We ran r²SCAN on trigonal Ba2Cu13Sc2 in P-3m1, No. 164 and found that its computed E_g is 0.00 eV.

Measurements on O3PbTi (P4mm) find a formation enthalpy of -1194 kJ/mol (298 K, Kubaschewski's thermochemical tables). When tetragonal O3PbTi in P4mm, No. 99 is calculated with LDA, the E_form is -2.62 eV per atom.